Formula & Space group & System & Method & Theoretical band gap [eV] & experiment \\
\hline
antiperovskite Sc3InB & Pm-3m & at 6 GPa & DFT (PBEsol) & 0.0 & - \\
HfTiSi2 & P21/m & +1% biaxial strain in the (100) plane & DFT (PBE) & 0.0 & - \\
intermetallic ZrTiCr₂Fe₂ & Amm2, orthorhombic & -2% biaxial strain parallel to (010) & DFT (PBE) & 0.0 & - \\
ThPt₂Ge₂ (thorium platinum germanide) & P4/nmm, tetragonal & +2% biaxial strain parallel to (001) & DFT-LDA & 0.0 & - \\
α-cristobalite SiO2 & P41212 & +2.25% shear strain between [110] and [001] & r2SCANh & 7.1 & unstrained SiO2 (amorphous, fused silica): band gap 9.0 eV (298 K) \\
GaAlAs2 & P3m1 & - & GW (G0W0 from PBE) & 1.5 & - \\
Hg₂AsI & R3̄m, rhombohedral & - & DFT (PBE) & 0.0 & - \\
CaMn₂Sb₂ (calcium manganese antimonide) & P3̄m1, trigonal & - & DFT-LDA & 0.0 & - \\
Ge₃SiO₈ & P2/m, monoclinic & +0.8% biaxial strain parallel to (010) & DFT (PBEsol) & 2.0 & - \\
GeSi₃C₃Sn & Pm, monoclinic & +1.5% [001] uniaxial strain, lateral dimensions fixed & DFT-LDA & 0.0 & - \\
CeAsP & P4/nmm, tetragonal & - & DFT (r2SCAN) & 0.0 & - \\
TaNbW₂As₈ (tantalum niobium tungsten arsenide) & Cm, monoclinic & - & DFT (PBE) & 0.0 & - \\
CdSnO₃ (cadmium tin oxide) & C2/m, monoclinic & -3.6% biaxial strain parallel to (001) & DFT (PBEsol) & 0.4 & unstrained CdSnO3 (Pnma): band gap 3.0 eV (powder) \\
Hf3SSe5 & P3m1 & at 4 GPa & DFT-LDA & 0.0 & - \\
wurtzite GaN & P63mc & at 6 GPa & GW (G0W0 from PBE) & 3.1 & GaN (wurtzite, P63mc) at ambient pressure: band gap 3.5 eV (300 K) \\
HfZr3O8 & P-4m2 & - & PBE0@PBE & 6.9 & - \\
TiNbO₄ (titanium niobium oxide) & Pmn2₁, orthorhombic & +2.4% biaxial strain parallel to (100) & DFT (PBEsol) & 0.0 & - \\
ZrMoCoSi₂ (zirconium molybdenum cobalt silicide) & I4̄m2, tetragonal & - & DFT (PBEsol) & 0.0 & - \\
cinnabar HgTe & - & - & GW (G0W0 from PBE) & 1.0 & HgTe (zincblende, F-43m): band gap 0.0 eV (298 K, zero-gap, direct) \\
bcc Fe & - & +0.75% [110] uniaxial strain & DFT-LDA & 0.0 & unstrained Fe (Im-3m): band gap 0 eV (a metal, no gap) \\
Cs₂SnPbCl₃Br₃ & Pm, monoclinic & - & DFT (PBE) & 1.4 & - \\
Ga₂AlN₃ (gallium aluminum nitride) & P3m1, trigonal & 17% unlike-species pairs, P3m1 ordering & r2SCAN+D3(BJ) & 2.8 & Ga2AlN3 (alloy, P63mc): band gap 4.09 eV (film, photoluminescence peak) \\
LaScO₃ (lanthanum scandium oxide) & P3m1, trigonal & - & DFT-LDA & 3.5 & LaScO3 (Pnma): band gap 6.0 eV (onset of optical conductivity) \\
MnB2 & P6/mmm & +0.8% biaxial strain in the (0001) plane & DFT (r2SCAN) & 0.0 & unstrained MnB2 (P6/mmm): band gap 0 eV (a metal, no gap) \\